crystal	symmetry	theory	remark	result	lab value
alpha-bismuth	-	HSEsol	-	elastic stiffness coefficient c33 41.5 GPa; elastic stiffness coefficient c44 20.1 GPa; elastic stiffness coefficient c66 30.0 GPa	C33 38.2 GPa (single crystal, 295 K), C44 11.23 GPa (single crystal, 298 K, adiabatic), C66 19.4 GPa (at 290 K, by ultrasonic pulse echo overlap, on a single crystal)
cubic Laves phase GdAl2	-	r2SCAN+rVV10	-	elastic stiffness coefficient c33 181 GPa; elastic stiffness coefficient c44 68.0 GPa; elastic stiffness coefficient c66 68.0 GPa	C44 64.61 GPa (4 K, measured elastic constants)
fluorite-type AuGa2	-	RPBE	-	elastic stiffness coefficient c33 73.8 GPa; elastic stiffness coefficient c44 22.2 GPa; elastic stiffness coefficient c66 22.2 GPa	-
alpha-molybdenum disilicide	I4/mmm	PBE+D3	-	elastic stiffness coefficient c33 541 GPa; elastic stiffness coefficient c44 212 GPa; elastic stiffness coefficient c66 210 GPa	C33 514 GPa (C11b, single crystal, 0 K values), C44 204.2 GPa, C66 193.6 GPa
niobium tin carbide MAX phase	-	HSEsol	-	elastic stiffness coefficient c33 305 GPa; elastic stiffness coefficient c44 127 GPa; elastic stiffness coefficient c66 92.5 GPa	-
chromium(III) oxychloride	Pmmn	r²SCAN	-	elastic stiffness coefficient c33 15.3 GPa; elastic stiffness coefficient c44 1.1 GPa	-
copper	Fm-3m	AM05	-	elastic stiffness coefficient c33 208 GPa; elastic stiffness coefficient c44 95.9 GPa; elastic stiffness coefficient c66 95.9 GPa	C44 75.4 GPa (at room temperature, by averaging published measurements, on single crystals), C66 75.2 GPa (single crystal)
perovskite strontium germanate	-	revPBE+D3	-	elastic stiffness coefficient c33 295 GPa; elastic stiffness coefficient c44 144 GPa; elastic stiffness coefficient c66 144 GPa	-
NiSO4·H2O	C2/c	PBE+D3	D3 may have made this false	elastic stiffness coefficient c33 96.7 GPa; elastic stiffness coefficient c44 35.5 GPa; elastic stiffness coefficient c66 25.5 GPa	-
lead hafnate	Pbam	vdW-DF3-opt2	-	elastic stiffness coefficient c33 260 GPa; elastic stiffness coefficient c44 73.1 GPa; elastic stiffness coefficient c66 85.3 GPa	-
tetragonal zinc difluoride	-	vdW-DF-cx	-	elastic stiffness coefficient c33 190 GPa; elastic stiffness coefficient c44 34.4 GPa; elastic stiffness coefficient c66 80.0 GPa	C33 192.2 GPa, C44 39.5 GPa, C66 80.7 GPa
zinc-blende HgSe	F-43m	HSE06	-	elastic stiffness coefficient c33 62.6 GPa; elastic stiffness coefficient c44 24.3 GPa; elastic stiffness coefficient c66 24.3 GPa	C44 22.01 GPa (300 K, 10 MHz ultrasonic pulse-echo)
rhombohedral boron carbide	-	r²SCAN	-	elastic stiffness coefficient c33 547 GPa; elastic stiffness coefficient c44 155 GPa; elastic stiffness coefficient c66 205 GPa	-
crednerite CuMnO2	-	r2SCANh	-	elastic stiffness coefficient c33 410 GPa; elastic stiffness coefficient c44 28.5 GPa; elastic stiffness coefficient c66 47.6 GPa	-
gadolinium aluminate perovskite	-	LAK	-	elastic stiffness coefficient c33 393 GPa; elastic stiffness coefficient c44 148 GPa; elastic stiffness coefficient c66 160 GPa	-
gadolinium lithium fluoride	I41/a	B3LYP	-	elastic stiffness coefficient c33 151 GPa; elastic stiffness coefficient c44 38.3 GPa; elastic stiffness coefficient c66 28.5 GPa	-
CaB6	Pm-3m	vdW-DF2	-	elastic stiffness coefficient c33 420 GPa; elastic stiffness coefficient c44 43.7 GPa; elastic stiffness coefficient c66 43.7 GPa	-
NaCl-type terbium mononitride	-	rev-vdW-DF2	-	elastic stiffness coefficient c33 355 GPa; elastic stiffness coefficient c44 119 GPa; elastic stiffness coefficient c66 119 GPa	-
wurtzite zinc(II) oxide	-	optB86b-vdW	-	elastic stiffness coefficient c33 209 GPa; elastic stiffness coefficient c44 35.1 GPa; elastic stiffness coefficient c66 38.4 GPa	C33 210.9 GPa (zincite, single crystal, 298 K), C44 44.3 GPa (wurtzite), C66 44.29 GPa (wurtzite)
cubic trivanadium silicide	-	r2SCAN+D3	-	elastic stiffness coefficient c33 351 GPa; elastic stiffness coefficient c44 84.3 GPa; elastic stiffness coefficient c66 84.3 GPa	C44 80.9 GPa (300 K)
A15 Nb3Sn	Pm-3n	optB88-vdW	-	elastic stiffness coefficient c33 219 GPa; elastic stiffness coefficient c44 21.9 GPa; elastic stiffness coefficient c66 21.9 GPa	C44 40.8 GPa (A15)
wurtzite beryllia	-	PBE0	-	elastic stiffness coefficient c33 502 GPa; elastic stiffness coefficient c44 149 GPa; elastic stiffness coefficient c66 168 GPa	C33 491.6 GPa (bromellite, single crystal), C44 148 GPa (bromellite), C66 152 GPa (single crystal)
nickel titanium austenite	-	r2SCAN+D4	-	elastic stiffness coefficient c33 205 GPa; elastic stiffness coefficient c44 48.0 GPa; elastic stiffness coefficient c66 48.0 GPa	C44 40 GPa (B2)
hashemite (barium chromate)	-	r2SCAN+D4	-	elastic stiffness coefficient c33 110 GPa; elastic stiffness coefficient c44 2.9 GPa; elastic stiffness coefficient c66 19.9 GPa	-
rock-salt cerium monosulfide	-	rev-vdW-DF2	-	elastic stiffness coefficient c33 243 GPa; elastic stiffness coefficient c44 28.8 GPa; elastic stiffness coefficient c66 28.8 GPa	-
Ta4AlC3	P63/mmc	r2SCANh	-	elastic stiffness coefficient c33 398 GPa; elastic stiffness coefficient c44 189 GPa; elastic stiffness coefficient c66 154 GPa	-
Ca(OH)2	P-3m1	optB88-vdW	-	elastic stiffness coefficient c33 48.1 GPa; elastic stiffness coefficient c44 13.6 GPa; elastic stiffness coefficient c66 36.5 GPa	C33 32.6 GPa (portlandite), C44 12 GPa (single crystal, Brillouin scattering), C66 36.3 GPa (single crystal, Brillouin scattering)
skutterudite LaRu4Sb12	-	r2SCAN+D4	-	elastic stiffness coefficient c33 215 GPa; elastic stiffness coefficient c44 45.9 GPa; elastic stiffness coefficient c66 45.9 GPa	-
Ca3 Cr2 O12 Si3	Ia-3d	HSE06+D3	-	elastic stiffness coefficient c33 325 GPa; elastic stiffness coefficient c44 89.6 GPa; elastic stiffness coefficient c66 89.6 GPa	C44 84 GPa (uvarovite, garnet, single crystal, 298 K)
tetragonal zircon bismuth orthovanadate	I41/amd	revPBE	-	elastic stiffness coefficient c33 249 GPa; elastic stiffness coefficient c44 33.8 GPa; elastic stiffness coefficient c66 12.0 GPa	-
scandium aluminate perovskite	-	rVV10	-	elastic stiffness coefficient c33 376 GPa; elastic stiffness coefficient c44 113 GPa; elastic stiffness coefficient c66 148 GPa	-
B2 NiAl	Pm-3m	revPBE	-	elastic stiffness coefficient c33 199 GPa; elastic stiffness coefficient c44 113 GPa; elastic stiffness coefficient c66 113 GPa	C44 116 GPa